DFT results

| formula | space group | method | result | lab value |
|---|---|---|---|---|
| orthorhombic TiKRb₂Cl₆ | Immm, orthorhombic | r2SCAN+U+rVV10 | Ti atomic magnetic moment μ(Ti) 0.83 μ_B | - |
| CrLiGe₂O₆ pyroxene | - | r2SCAN+U | Cr atomic magnetic moment μ(Cr) 2.39 μ_B | ordered moment = 2.33 μB (monoclinic pyroxene, low-temperature, powder, for Cr, neutron diffraction) |
| rhombohedral NpPb₂SrO₆ | R3, rhombohedral | r2SCAN+U | Np atomic magnetic moment μ(Np) 1.08 μ_B | - |
| tetragonal Cu₂OI | I4̄2d, tetragonal | r2SCAN | Cu atomic magnetic moment μ(Cu) 0.33 μ_B; O atomic magnetic moment μ(O) 0.17 μ_B; I atomic magnetic moment μ(I) 0.14 μ_B | - |
| monoclinic C₆H₁₀Br₂Cl₂CuN₈ | P2₁/c, monoclinic | r2SCAN+rVV10 | Cu atomic magnetic moment μ(Cu) 0.57 μ_B; Br atomic magnetic moment μ(Br) 0.11 μ_B | - |
| rhombohedral ZrAg₃Br₈ | R3̄m, rhombohedral | r2SCAN+rVV10 | Ag atomic magnetic moment μ(Ag) 0.12 μ_B | - |
| tetragonal MgLaSi | P4/nmm, tetragonal | r2SCAN | La atomic magnetic moment μ(La) 0.30 μ_B; Si atomic magnetic moment μ(Si) -0.04 μ_B | - |
| tetragonal AgCo₂Y₂ | P4/mbm, tetragonal | r2SCAN | Y atomic magnetic moment μ(Y) -0.17 μ_B; Co atomic magnetic moment μ(Co) 1.45 μ_B | - |
| monoclinic FeSrTlCl₅ | C2/c, monoclinic | r2SCAN+U+rVV10 | Fe atomic magnetic moment μ(Fe) 3.52 μ_B | - |
| orthorhombic PtNi₄Fe | Cmmm, orthorhombic | r2SCAN | Fe atomic magnetic moment μ(Fe) 3.28 μ_B; Pt atomic magnetic moment μ(Pt) 0.40 μ_B | - |
| tetragonal Cu₄Pt₄Mn | I4/mmm, tetragonal | r2SCAN | Mn atomic magnetic moment μ(Mn) 3.90 μ_B; Pt atomic magnetic moment μ(Pt) 0.11 μ_B; Cu atomic magnetic moment μ(Cu) 0.05 μ_B | - |
| tetragonal PtRh₂MgB | P4/mmm, tetragonal | r2SCAN | Rh atomic magnetic moment μ(Rh) 0.15 μ_B; Pt atomic magnetic moment μ(Pt) 0.08 μ_B | - |